DFT results

- ZnN2O6 (Pa-3): PBEsol harmonic average of the effective mass of holes over crystal directions 3.451 m_e
- Al3B5N8 (P3m1), P = 2 GPa: PBE+D3(BJ) lattice parameter a 2.610 Å, unit-cell parameter c 25.14 Å, density 2.767 g/cc, average nearest-neighbor distance 1.632 Å, minimum first-shell coordination distance d_min of N 1.507 Å, longest N–neighbour distance in the first coordination sphere 2.007 Å
- Nb2TiVO8 (Pmmm): r²SCAN calculated E_g 0.00 eV
- Sr2HfPbO6 (P4/mmm): PBE (remark: without LO-TO splitting) ω_max(Γ) 726 1/cm
- InGaO3 (R32): PET-OMat-S (machine-learned potential) mean atomic volume 11.6 Å³/atom [experiment: InGaO3 (P63/mmc): volume 11.42 Å³/atom (diffraction)]
- ordered YTa0.5Nb0.5O4 (C2), +1.2% strain applied along the [100] axis: MACE-MPA-0 (machine-learned potential) ΔE vs. the undeformed cell 0.822 meV atom⁻¹, uniaxial normal stress (compression negative) 1.659 GPa
- HfSnGe2O8 (I-4), +1.6% strain applied along the [001] axis: SevenNet-l3i5 (machine-learned potential) mean atomic volume 10.8 Å³/atom
- MoAl5 (P6322), -2% strain applied along the [0001] axis: r²SCAN density of states N(E) averaged over approximately E_F ± 0.4 eV 0.183 states/eV per atom, ΔE vs. the undeformed cell 5.359 meV atom⁻¹, uniaxial normal stress (compression negative) -5.807 GPa
- SrAgNiAs2 (I-4m2), under biaxial strain of +2% in the (001) plane, other dimensions fixed: MACE-MPA-0 (machine-learned potential) ΔE vs. the undeformed cell 6.210 meV atom⁻¹, average in-plane stress (tensile positive) 2.320 GPa
- PtSe2, isolated sheet, +2.4% in-plane biaxial strain: HSE06 electron affinity (EA) 4.42 eV
- ordered Si0.5Ge0.5 (Pmma), strained +5.4% in shear between [010] and [100]: B3PW91 calculated minimum direct band gap 1.474 eV
- Sb4AlP2As3 (I-4m2): r²SCAN enthalpy of formation 0.23 eV per atom
- WMoSe4 (P-6m2), -0.75% biaxial strain in the (0001) plane: LDA ΔE vs. the undeformed cell 1.863 meV atom⁻¹, average in-plane stress (tensile positive) -1.865 GPa
- FeGe2 (Fmmm), -2% biaxial strain in the (110) plane: PBE magnetic moment 0.00 Bohr magnetons per atom
- In2TeSe (Cm), -2.4% uniaxial strain along [100], other dimensions held: PBE+D4 harmonic average of the effective mass of holes over crystal directions 0.121 m_e, ΔE vs. the undeformed cell 3.468 meV atom⁻¹, uniaxial normal stress (compression negative) -1.459 GPa
- GaS (P-6m2), in the unit cell of GaSe: PBE+D3(BJ) calculated minimum direct band gap 0.840 eV [experiment: unstrained GaS (hexagonal layered, P63/mmc): smallest direct gap 3.1 eV]
- W3Co2Ni (P-3m1): SevenNet-0 (machine-learned potential) mean atomic volume 13.3 Å³/atom
- NaAlZr2O6 (P4/mmm): PBE (remark: doubtful: it includes the strain energy of another functional's geometry) enthalpy of formation -2.36 eV per atom
- B-V2O5: PBE density 4.067 g/cc, average nearest-neighbor distance 1.707 Å, lattice parameter a 11.97 Å, cell length b 4.701 Å, unit-cell parameter c 5.425 Å, lattice parameter β (conventional cell) 103.3 deg [experiment: a = 11.964, b = 4.699, c = 5.325 Å (powder, on the paper's own axes); V2O5 (orthorhombic, Pmmn): density 3.36 g/cm³]
- MgMn2O4 (Fddd): WC harmonic average of the effective mass of holes over crystal directions 3.545 m_e, highest spin magnetic moment among all atomic sites 3.576 μB
- ordered Sc0.5Al0.5N (P3m1): r²SCAN total (electronic + ionic) dielectric constant 10.9
- RbWP2F (P4/mmm): PBEsol density of states N(E) averaged over approximately E_F ± 0.2 eV 0.534 states/eV per atom
- Cu5NiSn2 (Amm2), -3% (010) biaxial strain: r²SCAN lattice parameter a 4.148 Å, cell length b 5.632 Å, unit-cell parameter c 9.284 Å, density 9.399 g/cc, average nearest-neighbor distance 2.562 Å, minimum first-shell coordination distance d_min of Cu 2.532 Å
- PdTaNbS6, sheet, +2% biaxial strain in its plane: PBEsol density of states N(E) averaged over approximately E_F ± 0.2 eV 0.156 states/eV per atom, ΔE vs. the undeformed cell 8.136 meV atom⁻¹, mean normal membrane stress (tension positive) 2.095 N/m
- CuAu-ordered GaP0.5As0.5: GW (G0W0@PBE) calculated minimum direct band gap 1.869 eV [experiment: GaP0.5As0.5 (alloy, F-43m): smallest direct gap 2.04 eV (polycrystal, 1e+17 carriers per cm³, 300 K, electroreflectance)]
- MgCdNF (P3m1), -1.5% (0001) biaxial strain: PBEsol lattice parameter a 3.457 Å, unit-cell parameter c 5.820 Å, density 4.679 g/cc, average nearest-neighbor distance 2.043 Å, minimum first-shell coordination distance d_min of F 2.036 Å, longest F–neighbour distance in the first coordination sphere 2.036 Å
- Ba3ScVO6 (C2/c): PBE+U highest spin magnetic moment among all atomic sites 1.820 μB
- Li6PBi (P-6m2), -0.75% (0001) biaxial strain: PBE lattice parameter a 4.509 Å, unit-cell parameter c 8.070 Å, density 3.291 g/cc, average nearest-neighbor distance 2.558 Å, minimum first-shell coordination distance d_min of P 2.574 Å, longest P–neighbour distance in the first coordination sphere 2.880 Å
- HfNbN2 (P4/mmm): PBE mean atomic volume 11.2 Å³/atom
- wurtzite CuCl (P63mc): LDA electron effective mass 0.20 m_e [experiment: CuCl (cubic (Td), F-43m): electron mass 0.4 m_e (single crystal)]
- LuSc2N3 (P-3m1): PBE density of states N(E) averaged over approximately E_F ± 0.2 eV 0.017 states/eV per atom
- PtAl4 (Ccce): r²SCAN density of states N(E) averaged over approximately E_F ± 0.2 eV 0.358 states/eV per atom